- C15 EuIr2: DFT (PBEsol) electronic mean free path λ at room temperature weighted by contribution to the current 2.9 nm, current spin polarization (majority spin positive) -24 %
- γ-Sr2GeSe4: r2SCAN+rVV10 (remark: without LO-TO splitting) ω_max(Γ) 286 1/cm
- La2FeSbO7 (Imma), at 300 K: r2SCAN+U grain-interior phonon thermal conductivity parallel to a at 100 nm grain size 2.1 W m⁻¹ K⁻¹, intragrain lattice thermal conductivity along b for a grain size of 100 nm 2.4 W m⁻¹ K⁻¹, κL ∥ c (within one 100 nm grain) 2.1 W m⁻¹ K⁻¹
- Cu2 Se3 Si1 (Cmc21), negative charge carriers (e⁻): r2SCAN + spin-orbit coupling (remark: The undoped crystal's own electrons and holes change the coefficient by 10 μV/K or more up to 10¹⁸ per cm³ at 900 K, and the second set's often at heavier doping and lower temperature too. Those values hang on the gap, and on giving electrons and holes the same relaxation time. r2SCAN usually makes a gap too narrow. HSE06 gives these bands a gap of 1.68 eV) Seebeck coefficient at room temperature and a carrier concentration of 1e+18 cm⁻³ -274 μV/K, Seebeck coefficient at room temperature and a carrier concentration of 1e+19 cm⁻³ -144 μV/K, Seebeck coefficient at room temperature and a carrier concentration of 1e+20 cm⁻³ -115 μV/K, Seebeck coefficient at room temperature and a carrier concentration of 1e+21 cm⁻³ -38 μV/K
- Be1 Ge2 N4 Zn1 (I-4): DFT (r2SCAN) √⟨u_c²⟩ of Zn at 298 K 0.067 angstrom, rms vibrational amplitude of zinc in a direction perpendicular to c at 298 K 0.063 angstrom, √⟨u_c²⟩ of Be at 298 K 0.071 angstrom, rms vibrational amplitude of beryllium in a direction perpendicular to c at 298 K 0.071 angstrom, √⟨u_c²⟩ of Ge at 298 K 0.052 angstrom, rms vibrational amplitude of germanium in a direction perpendicular to c at 298 K 0.053 angstrom
- Cu3VO4 (copper(I) vanadate) (I-42m): DFT (r2SCAN) (remark: has imaginary modes) electronic dielectric constant 10.0, optical index n 3.17, birefringence magnitude 0.085, below-gap reflectance 0.271, electronic part of the polarisability (αel) 16.5 Å³ per formula unit, maximum polar-mode LO frequency ωLO 754 1/cm
- NaY(CO3)F2 (Pnma): DFT (r2SCAN) static relative permittivity 7.2
- Al1 B3 O7 Sr1 (Cmme): DFT (r2SCAN) formation energy -2.96 eV per atom
- Cu2 Se3 Sn1 Te1 Zn1 (Cm): r2SCAN + spin-orbit coupling (remark: The undoped crystal's own electrons and holes change the coefficient by 10 μV/K or more up to 10¹⁹ per cm³ at 300 K, up to 10²⁰ at 600 K and up to 10²⁰ at 900 K, and the second set's often at heavier doping and lower temperature too. Those values, of which some even have their sign reversed, hang on the overlap, and on giving electrons and holes the same relaxation time. r2SCAN can close a real gap. HSE06 gives these bands a gap of 0.48 eV) σ/τ (undoped, best-conducting axis, 300 K) 1.5 ×10¹⁸ per Ω m s, σ/τ (undoped, best-conducting axis, 600 K) 4.1 ×10¹⁸ per Ω m s, σ/τ (undoped, best-conducting axis, 900 K) 7.9 ×10¹⁸ per Ω m s, second-largest principal value of intrinsic σ/τ at room temperature 0.88 ×10¹⁸ per Ω m s, second-largest principal value of intrinsic σ/τ at 600 K 2.7 ×10¹⁸ per Ω m s, second-largest principal value of intrinsic σ/τ at 900 K 5.4 ×10¹⁸ per Ω m s
- Mo1 W3 (P4/mmm): DFT (r2SCAN) TCR at room temperature 0.37 % per K, electrical resistivity at 77 K 0.68 uOhm cm, ρ_wire (8 nm, 300 K, best of three axes) 15 uOhm cm, electronic mean free path λ at room temperature weighted by contribution to the current 16 nm, Drude lifetime τD at room temperature 16 fs, electronic thermal conductivity from the Wiedemann–Franz law at room temperature 130 W m⁻¹ K⁻¹
- Lu2 O11 Ti4 (C2/c): DFT (r2SCAN) hole Fröhlich parameter αh 6.44, mean longitudinal optical phonon energy 76 meV
- 6R-calcium digermanide: HSE06 + spin-orbit coupling a-axis electrical conductivity per relaxation time σ/τ of the undoped material at room temperature 52 ×10¹⁸ per Ω m s, a-axis electrical conductivity per relaxation time σ/τ of the undoped material at 600 K 54 ×10¹⁸ per Ω m s, a-axis electrical conductivity per relaxation time σ/τ of the undoped material at 900 K 57 ×10¹⁸ per Ω m s, undoped electrical conductivity over relaxation time along the c axis at room temperature 45 ×10¹⁸ per Ω m s, undoped electrical conductivity over relaxation time along the c axis at 600 K 45 ×10¹⁸ per Ω m s, undoped electrical conductivity over relaxation time along the c axis at 900 K 48 ×10¹⁸ per Ω m s
- tetragonal zirconium oxysulfide, at 300 K: DFT (r2SCAN) 50% thermal conductivity accumulation frequency at 100 nm grain size 163 1/cm, 90% thermal conductivity accumulation frequency at 100 nm grain size 454 1/cm
- Cl2 Co2 O3 Te1 (P21/m), at 300 K: r2SCAN+U+rVV10 grain-interior phonon thermal conductivity parallel to a at 100 nm grain size 2.5 W m⁻¹ K⁻¹, intragrain lattice thermal conductivity along b for a grain size of 100 nm 2.8 W m⁻¹ K⁻¹, κL ∥ c (within one 100 nm grain) 0.99 W m⁻¹ K⁻¹
- Cu2 Hg1 Se3 Sn1 Te1 (Cm): r2SCAN+rVV10 rms vibrational amplitude of copper along a single axis at T = 0 K 0.055 angstrom, rms vibrational amplitude of mercury along a single axis at T = 0 K 0.045 angstrom, rms vibrational amplitude of tin along a single axis at T = 0 K 0.040 angstrom, rms vibrational amplitude of tellurium along a single axis at T = 0 K 0.040 angstrom, rms vibrational amplitude of selenium along a single axis at T = 0 K 0.045 angstrom
- orthorhombic SiS2 (Ibam), at 300 K: r2SCAN+rVV10 50% thermal conductivity accumulation frequency at 100 nm grain size 146 1/cm, 90% thermal conductivity accumulation frequency at 100 nm grain size 339 1/cm
- Al2TiBr8 (Pnnm), at 300 K: r2SCAN+U+rVV10 lattice thermal conductivity (κl) along [100] 1.2 W m⁻¹ K⁻¹, lattice thermal conductivity along the b axis 0.48 W m⁻¹ K⁻¹, lattice thermal conductivity along the c axis 0.25 W m⁻¹ K⁻¹
- Al1 Ga3 P4 (I-42m), hole carriers: r2SCAN + spin-orbit coupling Seebeck coefficient at 900 K and a carrier concentration of 1e+18 cm⁻³ 694 μV/K, Seebeck coefficient at 900 K and a carrier concentration of 1e+19 cm⁻³ 496 μV/K, Seebeck coefficient at 900 K and a carrier concentration of 1e+20 cm⁻³ 301 μV/K, Seebeck coefficient at 900 K and a carrier concentration of 1e+21 cm⁻³ 125 μV/K
- Cr1 Nb1 Si1 (P-62m): DFT (r2SCAN) (remark: without LO-TO splitting) ω_max(Γ) 472 1/cm
- trechmannite AgAsS2: DFT (r2SCAN) cell volume per atom 22.1 A^3/atom; vs experiment: volume 21.44 Å³/atom (diffraction)
- Cd2 Se3 Zn1 (Imm2): r2SCAN+rVV10 rms vibrational amplitude of Se in the a direction at 298 K 0.119 angstrom, root-mean-square displacement of selenium atoms along b at 298 K 0.116 angstrom, √⟨u_c²⟩ of Se at 298 K 0.117 angstrom
- Sr2ZnO3 (C2/c): DFT (r2SCAN) rms vibrational amplitude of O in the a direction at 298 K 0.113 angstrom, root-mean-square displacement of oxygen atoms along b at 298 K 0.090 angstrom, √⟨u_c²⟩ of O at 298 K 0.092 angstrom
- Mn2GaCrO6 (P1): r2SCAN+U and HSE06 (remark: signs depend on the cell's orientation) e31 component of the piezoelectric stress tensor -0.67 C m⁻², e32 component of the piezoelectric stress tensor -0.27 C m⁻², e33 component of the piezoelectric stress tensor -0.46 C m⁻², e34 component of the piezoelectric stress tensor 0.34 C m⁻², e35 component of the piezoelectric stress tensor -0.15 C m⁻², e36 component of the piezoelectric stress tensor 0.14 C m⁻²
- SrMg2Sb2 (P-3m1): r2SCAN and r2SCAN+rVV10 maximum polar-mode LO frequency ωLO 265 1/cm